First-principles data

DFT (PBEsol) run on AsCr2 in P4/nmm, +2% (001) biaxial strain (remark: doubtful) finished: density of states within about 0.4 eV of the Fermi level = 0.951 states/eV per atom, largest spin moment on one atom = 1.839 μB [experiment: unstrained AsCr2 (Cu2Sb type, P4/nmm): ordered moment 0.4 μB (for Cr, site M(I))]
DFT (PBEsol) run on Cs3Cu8Se6 in C2/m, +0.5% (001) biaxial strain (remark: doubtful) finished: density of states within about 0.4 eV of the Fermi level = 0.236 states/eV per atom
PBE+D3(BJ) run on B2NP in P3m1, pressurized to 6 GPa finished: density of states within about 0.4 eV of the Fermi level = 0.217 states/eV per atom
r2SCAN meta-GGA run on Hf6CN5 in C2/m, -1.6% uniaxial strain along [100] finished: density of states within about 0.4 eV of the Fermi level = 0.249 states/eV per atom, energy relative to the unstrained cell = 5.288 meV/atom, uniaxial stress, positive in tension = -8.938 GPa
DFT (PBEsol) run on FeN2W in P-6m2, shear strain of +0.75% between the [11-20] and [0001] directions finished: density of states within about 0.4 eV of the Fermi level = 0.554 states/eV per atom, largest spin moment on one atom = 2.392 μB, energy relative to the unstrained cell = 0.045 meV/atom, shear stress = 0.315 GPa
DFT (PBEsol) run on C3Si2Sn in Cm, using the GeSi2C3 cell parameters finished: density of states within about 0.4 eV of the Fermi level = 0.308 states/eV per atom
revPBE run on Cu8Mg3Pd in P-4m2, shear strain of +4.5% between the [100] and [001] directions finished: density of states within about 0.4 eV of the Fermi level = 0.349 states/eV per atom
DFT (PBEsol) run on HfSi8Ti2Zr in Cm finished: density of states within about 0.4 eV of the Fermi level = 0.281 states/eV per atom
revPBE run on NiPt in P3m1, spin-unpolarized (remark: doubtful) finished: density of states within about 0.4 eV of the Fermi level = 1.954 states/eV per atom
DFT (PBE) run on orthorhombic lanthanum vanadite, -0.5% (001) biaxial strain finished: density of states within about 0.4 eV of the Fermi level = 0.492 states/eV per atom, spin polarisation near the Fermi level = 96.46 %, largest spin moment on one atom = 1.756 μB, energy relative to the unstrained cell = 0.561 meV/atom, mean in-plane stress, positive in tension = -1.173 GPa [experiment: unstrained LaVO3 (distorted perovskite, Pnma): ordered moment 1.3 μB (for V, neutron scattering)]
SCAN run on Ir2O8RuTi in Cmm2 finished: density of states within about 0.4 eV of the Fermi level = 0.451 states/eV per atom
PBE+D3(BJ) run on HfSSe3Ta in P3m1 finished: density of states within about 0.4 eV of the Fermi level = 0.336 states/eV per atom